Simulation summary

With GGA-PBE, we obtain for HfTi2ZrSi4 (Pmmm) an atomic volume of 16 Å^3/atom.
Calculations on rhombohedral Ti2NbTa2C5 (R3m) (-1.5% uniaxial strain along [0001]) with GGA-PBEsol yield an atomic volume of 10 Å^3/atom.
With SevenNet-l3i5 (machine-learned potential), we obtain for RuCoPtSi6 (Imm2) an atomic volume of 15 Å^3/atom.
Calculations on rutile NbO2 (P4_2/mnm) with GGA-PBEsol (remark: doubtful) yield an atomic volume of 12 Å^3/atom. When NbO2 (I41/a) is measured, the volume is 11.68 Å³/atom (diffraction).
With PBE+U, we obtain for NaInW2O8 (P2) an atomic volume of 13 Å^3/atom. In experiments on NaInW2O8 (P2/c), the volume is 12.27 Å³/atom (diffraction).
Calculations on hexagonal NbCrSi (P-62m) (-0.8% uniaxial strain along [11-20]) with GGA-PBE yield an atomic volume of 14 Å^3/atom.
Calculations on hexagonal MnBi (P6_3/mmc) (-1.5% biaxial strain in the (11-20) plane) with PET-OMat-S (machine-learned potential) yield an atomic volume of 23 Å^3/atom.
Calculations on trigonal Al2Cu (P-3m1) (+2% biaxial strain in the (0001) plane) with GGA-PBEsol yield an atomic volume of 15 Å^3/atom. When unstrained Al2Cu (I4/mcm) is measured, the volume is 14.96 Å³/atom (diffraction).
Calculations on rhombohedral AlNi (R-3m) with AM05 yield an atomic volume of 12 Å^3/atom. Measurements on AlNi (Pm-3m) find a volume of 11.96 Å³/atom (diffraction).
With PBE+U, we obtain for CsMnTlO3 (Cmcm) an atomic volume of 20 Å^3/atom.
With GGA-PBEsol, we obtain for α-WO3 (P4/nmm) (-3% biaxial strain in the (110) plane) an atomic volume of 13 Å^3/atom. Measurements on unstrained WO3 (P4/nmm) find a volume of 13.83 Å³/atom (diffraction).
Calculations on WVO4 (P2/m) (-0.75% uniaxial strain along [001]) with GGA-PBE yield an atomic volume of 11 Å^3/atom.
With GFN1-xTB (tight binding), we obtain for trigonal ordered Ge0.625Si0.375 (P3m1) (-1.6% uniaxial strain along [11-20]) an atomic volume of 23 Å^3/atom.
Calculations on rhombohedral La2Se3 (R-3m) with MACE-MPA-0+D3(BJ) (machine-learned potential) yield an atomic volume of 33 Å^3/atom.
Calculations on trigonal CsAg3O2 (P-3m1) with GGA-PBE yield an atomic volume of 27 Å^3/atom.
Calculations on tetragonal Cs2AuPCl6 (P4/mmm) with PET-MAD-S 1.6 (machine-learned potential) yield an atomic volume of 28 Å^3/atom.